Simulation summary

Compound, Symmetry, Case, Functional, Remark, Volume [Å³ per atom], experiment
Ga4P2AsSb, P3m1, +3% biaxial strain in the (0001) plane, SevenNet-l3i5 (machine-learned potential), -, 24.5, -
BiIn5Ag2Ni2, #156, at 1.5 GPa, DFT-r2SCAN, -, 20.7, -
CrFrSe2, #166, -, DFT-HSE06, -, 27.1, -
Sc4Ru3Pd, P4/mmm, -, DFT-PBEsol, -, 16.1, -
SnVS3Se, Pm, -, r2SCAN+rVV10, -, 21.5, -
Sn3Mg4GeAs8, #1, +2% uniaxial strain parallel to [001], DFT-HSE06, -, 27.1, -
AgBaPO4, #82, -, vdW-DF-C09, doubtful: it relaxed to a cell whose proportions differ from the given one's by over 8%, 18.2, -
PtFeSi, #194, -, DFT-HSE06, doubtful, 13.8, -
Au2Pd9Mo, #139, -, MACE-MPA-0 (machine-learned potential), -, 15.8, -
lanthanum tantalate, #88, -, DFT-PBEsol, -, 13.8, LaTaO4 (Cmc21): volume = 13.70 Å³/atom (diffraction)
Au3Ag6In2, C2/m, -, DFT-PBEsol, -, 17.5, -
Sc2In2GaN5, R-3m, -, r2SCAN+rVV10, -, 11.4, -